Computed values

We ran r²SCAN+rVV10 on ZnPbP$_{2}$ (No. 122) (+3% biaxial strain in the (001) plane) and found that its volume is 24 Å³/atom.
We ran HISS on Pt2ZnGa2 (P-3m1) and found that its volume is 16 Å³/atom.
We ran HSE12s on SrNiSi (No. 129) and found that its volume is 24 Å³/atom.
We ran HISS on ordered Ga$_{0.25}$Al$_{0.25}$In$_{0.5}$P$_{0.25}$As$_{0.75}$ (No. 25) and found that its volume is 24 Å³/atom.
When Cu$_{2}$Al (No. 225) is calculated with BLYP, the volume is 17 Å³/atom.
We ran r2SCAN on MgSc2HfO6 (R3) and found that its volume is 12 Å³/atom.
We ran PBEsol on In$_{6}$NP$_{4}$As (No. 146) and found that its volume is 24 Å³/atom.
When rocksalt CrC is calculated with PBEsol, the volume is 8 Å³/atom.
When ordered Hf$_{0.75}$Zr$_{0.25}$C (No. 187) is calculated with TM, the volume is 12 Å³/atom.
We ran PBEsol on Zr2As (I4/mmm) (at 4 GPa) and found that its volume is 19 Å³/atom.
When ordered Mg$_{0.8}$Zn$_{0.2}$O (No. 87) is calculated with PBEsol0, the volume is 9 Å³/atom.
We ran HISS on MgGe4O9 (C2) and found that its volume is 11 Å³/atom.
We ran PET-OMat-S (machine-learned potential) on ordered HgSe$_{0.5}$S$_{0.5}$ (No. 12) and found that its volume is 27 Å³/atom.
In experiments on unstrained LaVO4 (P21/c), the volume is 13.90 Å³/atom (293 K, diffraction). We ran PET-OMAD-S+D3(BJ) (machine-learned potential) on tetragonal LaVO$_{4}$ (+3% uniaxial strain along [001]) and found that its volume is 15 Å³/atom.
When KNO2 (Cm) is measured, the volume is 18.41 Å³/atom (diffraction). When KNO2 (Amm2) is calculated with r2SCAN, the volume is 16 Å³/atom.
When TiTa3Nb2C3 (P3m1) is calculated with OFR2, the volume is 14 Å³/atom.
We ran MACE-MPA-0 (machine-learned potential) on Sr2Ca2Ru4SiGe3 (I4mm) and found that its volume is 22 Å³/atom.
When LiNbPtHg (F-43m) is calculated with PBEsol, the volume is 16 Å³/atom.
In experiments on Ba2BiSbO6 (C2/m), the volume is 15.54 Å³/atom (diffraction). We ran r2SCAN on Ba$_{2}$BiSbO$_{6}$ (No. 12) and found that its volume is 16 Å³/atom.
We ran PBEsol on CuFeSb (P4/nmm) and found that its volume is 15 Å³/atom.
When VFe4AlSn2 (R-3m) is calculated with PET-OMat-S (machine-learned potential), the volume is 13 Å³/atom.
We ran r2SCAN on SrScSn (No. 129) and found that its volume is 32 Å³/atom.
When AgHg2InTe4 (I-42m) is calculated with vdW-DF2, the volume is 40 Å³/atom.
We ran optB88-vdW on ScTi2B6 (P6/mmm) and found that its volume is 9 Å³/atom.
When SrBi$_{2}$HfO$_{6}$ (No. 146) (at 9 GPa) is calculated with HSE06, the volume is 14 Å³/atom.
When Ta$_{3}$Tl (No. 123) (at 4.5 GPa) is calculated with vdW-DF3-opt1, the volume is 18 Å³/atom.
We ran PET-OMat-S (machine-learned potential) on Al$_{2}$B$_{4}$N$_{3}$P$_{3}$ (No. 21) and found that its volume is 10 Å³/atom.
When LaAg$_{2}$GeSi (No. 107) (+2.4% biaxial strain in the (001) plane) is calculated with PBEsol, the volume is 20 Å³/atom.
We ran WC on SrAg2Au2 (I4/mmm) and found that its volume is 22 Å³/atom.
When CsNaS (P4/nmm) is measured, the volume is 30.43 Å³/atom (diffraction). When CsNaS (No. 187) is calculated with vdW-DF3-opt1, the volume is 31 Å³/atom.
We ran PBEsol on La$_{4}$Ag$_{3}$Zn (No. 123) (at 8 GPa) and found that its volume is 23 Å³/atom.
We ran r2SCAN on zinc-blende MgSe (F-43m) and found that its volume is 26 Å³/atom.